Task: estimate the r2SCAN result for cubic tungsten nickel boride (W2Ni21B6) in Fm-3m.
Answer: atomic volume 9.7 Å3/atom

Q: What does PBEsol give for the (111) surface of Sc6Mg2C in Fm-3m?
A: The E_vac − EF is 4.01 eV.

Task: estimate the a hybrid's calculation of manganese's light (HSE06 ΔSCF on r2SCAN+U's structure, scaled to measurement) result for tetragonal Mg2SeS in P-4m2.
Answer: Mn²⁺ emission energy 2.205 eV

Q: What does r2SCAN give for Co13Cu2 in P-1?
A: The magnetic moment per atom is 1.66 μ_B/atom.

Q: What does r2SCAN+rVV10 give for monoclinic ZnBeGe2N4 in Pc?
A: The heat of formation is -0.58 eV atom⁻¹.

Q: What does HSE06 give for FeSb3O7 in P21?
A: The calculated energy band gap is 2.55 eV.

Task: estimate the HSE06 with spin-orbit coupling where it matters, at 300 K result for orthorhombic zinc gallium aluminum oxide (ZnGaAlO4) in Imma.
Answer: electron density-of-states effective mass (HSE06) 0.32 m_e

Task: estimate the r2SCAN+rVV10 result for tetragonal silver mercury indium telluride (Ag3Hg2In3Te8) in P-4.
Answer: atomic volume 33.9 Å3/atom

Task: estimate the r2SCAN result for hexagonal sodium palladium boride (NaPd3B) in P6/mmm.
Answer: atomic volume 14.7 Å3/atom

Task: estimate the r2SCAN result for the (100) surface of Nd3CuGe2 in Pnma.
Answer: E_vac − EF 3.18 eV

Q: What does r2SCAN give for the (1 0 7) surface plane of tetragonal intermetallic Fe5Co4 in I4/mmm?
A: The surface formation energy is 2.77 J/m^2.

Q: What does r2SCAN give for interstitial Cu in TaNb2B4 in Immm?
A: The Cu–host binding energy for a single guest atom is -8.36 eV, the ΔV on adding one Cu atom is 19.2 Å^3 and the Cu-induced change in net cell magnetic moment (one atom added) is 0.00 μB.

Task: estimate the r2SCAN result for monoclinic calcium neodymium niobium oxide (Ca2NdNbO6) in Pc.
Answer: compression modulus 141 GPa

Task: estimate the r2SCAN result for ilmenite sodium bismuthate(V).
Answer: heat of formation -1.28 eV atom⁻¹

Task: estimate the r2SCAN+U, scaled to measurement result for monoclinic CaLaMgSbO6 in Pc.
Answer: photoluminescence (PL) emission energy of divalent manganese from r2SCAN with a Hubbard U correction 1.84 eV

Q: What does HSE06 give for tetragonal zirconium tungsten oxide (ZrWO4) in I41/amd?
A: The calculated lowest direct bandgap is 2.74 eV and the calculated band-gap energy (incl. SOC) is 2.64 eV.

Q: What does r2SCAN give for triclinic Zn16NbSi15O48 in P1 (remark: the magnetic order is undecided)?
A: The maximum local magnetic moment is 0.30 μB, the Js is 0.01 T and the energy advantage of parallel spin alignment over the best alternative arrangement is 0.0 meV per magnetic atom.

Task: estimate the PBEsol result for the (01-11) surface of W7Mo in R-3m.
Answer: E_vac − EF 4.35 eV

Task: estimate the r2SCAN+rVV10 result for tetragonal niobium nickel silicide (Nb4NiSi) in P4/mcc.
Answer: shear modulus G 113 GPa and Young's modulus 286 GPa

Task: estimate the HSE06 result for tetragonal CdZnSi2Sb4 in I-4.
Answer: calculated lowest direct bandgap 0.98 eV and calculated band-gap energy (incl. SOC) 0.79 eV

Q: What does HSE06 give for monoclinic Sr12LaCu12Sc11Se36 in C2/m?
A: The calculated band-gap energy (incl. SOC) is 1.51 eV.

Q: What does r2SCAN give for monoclinic Pb3(SeO3)2I2 in C2/c?
A: The shear modulus G is 14 GPa and the Young's modulus is 35 GPa.

Q: What does r2SCAN give for monoclinic calcium gold oxide (CaAuO2) in C2/m?
A: The magnetic moment per atom is 0.00 μ_B/atom.

Task: estimate the r2SCAN result for the (1 1 -1) surface plane of monoclinic intermetallic La2Ir2In in C2/c.
Answer: surface formation energy 1.01 J/m^2

Q: What does r2SCAN+rVV10 give for monoclinic tin telluride (Sn5Te6) in C2/m?
A: The magnetic moment per atom is 0.00 μ_B/atom.

Q: What does r2SCAN give for monoclinic HZO in P21/c?
A: The static dielectric constant ε0 is 30.3.
In the lab, Hf0.5Zr0.5O2 (alloy) shows a static permittivity of 61 (10 nm film, 1 kHz, zero bias, oxygen-deficient (0.1 s ozone dose), mixed orthorhombic/tetragonal, small-signal capacitance).

Task: estimate the r2SCAN result for triclinic copper aluminum tin oxide (CuAl15Sn8O32) in P1.
Answer: shear modulus G 36 GPa and Young's modulus 93 GPa

Task: estimate the r2SCAN result for tetragonal scandium tantalum cobalt boride (Sc2TaCo5B2) in P4/mbm.
Answer: crystallographic density Dx 8.31 g/cm^3, decomposition energy ΔEd (compound minus competing phases) 27 meV/atom, cohesive energy 5.63 eV atom⁻¹ and Fermi-level density of states 0.30 per eV per atom

Q: What does r2SCAN give for Zr23TaN12 in Pmm2?
A: The crystallographic density Dx is 7.06 g/cm^3, the decomposition energy ΔEd (compound minus competing phases) is 14 meV/atom, the cohesive energy is 6.81 eV atom⁻¹ and the Fermi-level density of states is 0.42 per eV per atom.

Q: What does r2SCAN give for monoclinic lanthanum orthoantimonate in P21/c?
A: The electronic contribution to the dielectric constant from r2SCAN is 4.16.

Task: estimate the r2SCAN result for PrInO3 in Pnma.
Answer: heat of formation -2.73 eV atom⁻¹

Task: estimate the r2SCAN+rVV10 result for cubic strontium lead sulfide (SrPb3S4) in Pm-3m.
Answer: crystallographic density Dx 6.57 g/cm^3 and cohesive energy 4.08 eV atom⁻¹